DFT results

Task: estimate the GFN1-xTB (tight binding) result for zinc-blende AlP in F-43m.
Answer: V/N 22 Å³ per atom

Task: estimate the r2SCAN+rVV10 result for Ge4SSeTe2 in Pm.
Answer: V/N 25 Å³ per atom

Task: estimate the DFT (PBEsol) result for SrO2 (strontium peroxide) in Cmcm.
Answer: V/N 17 Å³ per atom
Measurements on SrO2 (I4/mmm) find a volume of 13.76 Å³/atom (diffraction).

Q: What does SevenNet-l3i5 (machine-learned potential) give for Fe4CoNiPt2 in Pmmm ((2,2) superlattice)?
A: The V/N is 13 Å³ per atom.

Q: What does DFT (PBEsol) give for SnGeC2 in P-4m2?
A: The V/N is 14 Å³ per atom.

Q: What does optB88-vdW give for CdHgSe2 in P3m1 ((1,1) superlattice)?
A: The V/N is 29 Å³ per atom.

Task: estimate the DFT (PBEsol) result for TiWSeS in P3m1.
Answer: V/N 15 Å³ per atom

Task: estimate the PET-OMat-S (machine-learned potential) result for Zn3Cd3S2Se2Te2 in Pc (2 + 2 superlattice).
Answer: V/N 27 Å³ per atom

Task: estimate the PET-OMat-S (machine-learned potential) result for CoRh in P4/nmm ((2,2) superlattice).
Answer: V/N 13 Å³ per atom

Q: What does DFT (r2SCAN) give for MgCdHgTe3 in Imm2?
A: The V/N is 35 Å³ per atom.

Task: estimate the DFT (PBE) result for HfMoCN in P3m1 ((3,3) superlattice).
Answer: V/N 12 Å³ per atom

Task: estimate the DFT (PBEsol) result for Re3Ga in I4/mmm.
Answer: V/N 14 Å³ per atom